Computed values

Calculations on C15 W2Hf [Fd-3m, no. 227] with PET-MAD-S 1.6 (machine-learned potential) yield a volume of 18 Å³/atom. As measured, it has a volume of 18.28 Å³/atom (diffraction).

With DFT (PBEsol), we obtain for rock-salt CoO (+1.6% biaxial strain parallel to (110), zero out-of-plane strain) (remark: not the ground state) a mean Fermi velocity of 1.198 10⁵ m/s, a largest spin moment on one atom of 2.482 μB and a mean in-plane stress, positive in tension of 4.701 GPa. As measured, unstrained CoO (NaCl type, Fm-3m) has an ordered moment of 3.8 μB (for Co, extrapolated to 0 K).

Calculations on CuPtO4 [I4_1md, no. 109] with DFT (LDA) yield a density of states within about 0.4 eV of the Fermi level of 0.765 states/eV per atom and a largest spin moment on one atom of 0.011 μB.

With optB88-vdW, we obtain for Sn2CoFeLa6 [I4mm, no. 107] a density of states within about 0.2 eV of the Fermi level of 0.685 states/eV per atom.

With DFT (PBEsol), we obtain for GaNi2Sc [Cmcm, no. 63] a lowest optical phonon at the zone centre (negative if imaginary) of 80.38 cm⁻¹.

With r2SCAN+rVV10, we obtain for CrTi2CN2 [Fmm2, no. 42] (remark: doubtful: it includes the strain energy of another functional's geometry) an energy of formation of -1.3 eV/atom.

With HSE06+D3(BJ), we obtain for GaCl3 [P21/c] (at 8 GPa) a calculated smallest direct gap of 4.740 eV and a hole mass (harmonic mean over directions) of 1.291 m_e.

Calculations on InAgTe2 [I-42d, no. 122] (-0.5% isotropic strain within the (100) plane) with CHGNet 0.3.0 (machine-learned potential) yield a volume of 35 Å³/atom. Experimentally, unstrained InAgTe2 (I-42d) has a volume of 33.02 Å³/atom (diffraction).

With SCAN, we obtain for WLuF6 [Fm-3m, no. 225] a density of states within about 0.2 eV of the Fermi level of 1.554 states/eV per atom.

With DFT (PBEsol), we obtain for SnPd2Zr2 [P4/mbm, no. 127] a density of 9.053 g/cm³, a mean distance to the nearest neighbour of 2.745 Å, a lattice constant a of 7.432 Å, a lattice constant c of 3.414 Å and a mean distance from the Zr site to its 6 nearest neighbours of 2.786 Å.

Calculations on MoSc6O12 [R-3, no. 148] with DFT (r2SCAN) yield a volume of 11 Å³/atom.

Calculations on Ta5TiGe3 [R3, no. 146] (-0.8% isotropic strain within the (0001) plane) with hybrid DFT (HSE06) yield a calculated band gap of 0.0 eV.

With DFT (PBEsol), we obtain for Sr2LiAgP2 [Pmm2] a shear modulus (Hill average) of 33.63 GPa, a Young's modulus (Hill average) of 83.47 GPa, a Poisson's ratio (Hill average) of 0.241, a longitudinal speed of sound in a polycrystal of 4.752 km/s, a transverse speed of sound in a polycrystal of 2.776 km/s and an elastic Debye temperature of 325.5 K.

Calculations on Ti4Ir2Co4NiPtAl4 [I-42m] (+1% uniaxial strain along [001]) with DFT (r2SCAN) yield a density of states within about 0.4 eV of the Fermi level of 0.332 states/eV per atom, a spin polarisation near the Fermi level of 71.12 %, a largest spin moment on one atom of 1.460 μB, an energy relative to the unstrained cell of 0.698 meV/atom and a uniaxial stress, positive in tension of 1.814 GPa.

Calculations on Mn2YbLiP2 [P-3m1, no. 164] with DFT (r2SCAN) (remark: not the ground state; doubtful) yield a volume of 14 Å³/atom.

With DFT (PBEsol), we obtain for HgPb2Se3 [Immm, no. 71] a calculated band gap of 0.0 eV.

With HSEsol, we obtain for C8H6N2O2Te4 [P-1] (+2% biaxial strain in the (010) plane, other dimensions held) (remark: doubtful: the k-mesh, or the interpolation on it, may be too coarse) a calculated band gap of 0.3 eV.

With PBEsol+DMFT, we obtain for In2NiAu3 [P3m1, no. 156] a largest lasting moment of a d shell in the paramagnet of 0.179 μB, a largest instantaneous moment of a d shell of 0.994 μB and a mass enhancement of the quasiparticles of 1.354.

With HISS, we obtain for L12 Pd3Fe (-2.4% uniaxial deformation along [110], cell otherwise fixed) a uniaxial stress, positive in tension of -7.585 GPa.

With DFT (PBEsol), we obtain for Bi3O4At [P4/mmm, no. 123] a mean electron mass of 0.15 m_e.

With HSE06+D3, we obtain for N [P2_1, no. 4] (under 2 GPa) a volume of 17 Å³/atom.

With B3PW91, we obtain for Zn3S2Se [P6_3mc, no. 186] a calculated band gap of 3.2 eV.

With DFT (r2SCAN), we obtain for CrNa3Br6 [P-31c, no. 163] a largest spin moment on one atom of 2.874 μB.

Calculations on PbMg2 [Fm-3m, no. 225] with vdW-DF-cx (remark: without LO-TO splitting) yield a top optical phonon of 248 cm-1.

With TM, we obtain for LiAsO2 [P2_1/m, no. 11] a mean electron mass of 0.89 m_e.

Calculations on C2Cl16Si6 [P-1, no. 2] (under 3 GPa) with revPBE0 yield a calculated band gap of 6.6 eV.

With DFT (LDA), we obtain for TiPt2S2Se4 [P-3m1] (remark: doubtful: it includes the strain energy of another functional's geometry) an energy of formation of -0.7 eV/atom.

With vdW-DF3-opt1, we obtain for TiWTa2Se8 [P-6m2, no. 187] a density of states within about 0.4 eV of the Fermi level of 0.486 states/eV per atom.

Calculations on fct PtFe ([110]–[001] shear strain: +3%) with MEAM (force field) yield an energy relative to the unstrained cell of 4.001 meV/atom and a shear stress of 3.209 GPa.

Calculations on GaIn6Sb7 [R3, no. 146] with DFT (PBEsol) yield a calculated band gap of 0.0 eV.

Calculations on ZnMg2Se2Te [I-4m2, no. 119] with GW (G0W0 from r2SCAN) yield a calculated band gap of 3.2 eV.

With SevenNet-0 (machine-learned potential), we obtain for AlAuSe2 [I-42d, no. 122] (remark: without LO-TO splitting) a top optical phonon of 314 cm-1.